Simulation summary

When CdZnTe2 (space group P3m1) (-3% biaxial strain in the (0001) plane) is calculated with bond-order (force field), the V/N is 30 Å³ per atom.
We ran LDA on LaHg2 (space group P6/mmm) and found that its V/N is 25 Å³ per atom. In the lab, it shows a volume of 25.83 Å³/atom (diffraction).
When orthorhombic Ga5P2Bi3 (space group #44) ((100) plane strained biaxially by -4.5%) is calculated with GGA-PBE, the V/N is 26 Å³ per atom.
We ran GGA-PBE on trigonal ZnMgO2 (space group #156) (uniaxially strained by -1.5% along [11-20]) and found that its electron effective mass m* is 0.27 m0.
We ran r2SCAN+rVV10 on SiGe (space group P63/mmc) (remark: doubtful: it includes the strain energy of another functional's geometry) and found that its formation enthalpy is 0.5 eV/atom.
When InP ((001) biaxial strain, ε∥ = +2%, ε⊥ = 0) is calculated with GW (G0W0 from PBEsol), the calculated band gap Eg is 0.9 eV. Measurements on unstrained InP (cubic (-43m), F-43m) find a band gap of 1.35 eV.
When hexagonal GaInBi2O6 (space group #187) is calculated with WC, the V/N is 15 Å³ per atom.
We ran GGA-PBE on cassiterite (SnO2) ((001) plane strained biaxially by -1.5%) and found that its elastic strain energy is 5.009 meV atom⁻¹ and its mean in-plane stress (negative in compression) is -4.166 GPa.